Simulation summary

formula & space group & system & theory & remark & result & experiment \\
\hline
NaAg3TiS4 & P-43m & - & MACE-MPA-0 (machine-learned potential) & - & isotropic shear modulus μ (Hill approximation) 9.90 GPa; VRH-averaged elastic modulus E 26.59 GPa; elastic stiffness constant C$_{11}$ 46.72 GPa; elastic stiffness constant C$_{12}$ 19.03 GPa; elastic stiffness constant C$_{44}$ 7.89 GPa; Poisson's ratio (Hill) 0.343 & - \\
ordered CsCaSb$_{0.25}$P$_{0.25}$As$_{0.5}$ & I4mm, no. 107 & - & optPBE-vdW & - & ΔH$_{f}$ -0.93 eV atom⁻¹ & - \\
CuPd$_{2}$Zr & I4/mmm, no. 139 & on the lattice of ZrPd2Au & r2SCAN meta-GGA & - & electron-phonon resistivity at 300 K 14.7 μΩ-cm & - \\
Co$_{3}$ZrSi$_{2}$ & P6/mmm, no. 191 & - & HSE06 hybrid DFT & - & bulk modulus 224 GPa & - \\
hafnon (hafnium silicate) & - & at 15 GPa & r2SCAN meta-GGA & - & V/N 10.1 Å3/atom & HfSiO4 (I41/amd) at ambient pressure: volume 10.73 Å³/atom (diffraction) \\
FeIr7 & Fm-3m & - & r2SCAN meta-GGA & not the ground state & calculated band-gap energy 0.00 eV & - \\
Ga$_{2}$AgKS$_{4}$ & I-42m, no. 121 & - & r2SCAN meta-GGA & - & average high-frequency dielectric constant 5.128; directionally averaged long-wavelength refractive index 2.264 & - \\
chalcopyrite silver aluminum sulfide & I-42d, no. 122 & +2% uniaxial strain along [001] & r2SCAN meta-GGA & - & static dielectric constant ε$_{0}$ 7.6 & - \\
SnBa$_{5}$S$_{6}$ & C2/m, no. 12 & - & DFT (PBEsol) & - & bulk modulus 48 GPa & - \\
InSc$_{3}$O & Pm-3m, no. 221 & - & r2SCAN meta-GGA & - & λ$_{ep}$ 0.344; electronic mean free path at T = 300 K 4.702 nm & - \\
NbHfZrN$_{3}$ & P3m1, no. 156 & - & r2SCAN meta-GGA & - & ΔH$_{f}$ -1.66 eV atom⁻¹ & - \\
PdZnF6 & R-3 & - & GW (G0W0 from r2SCAN) & - & calculated band-gap energy 4.46 eV & - \\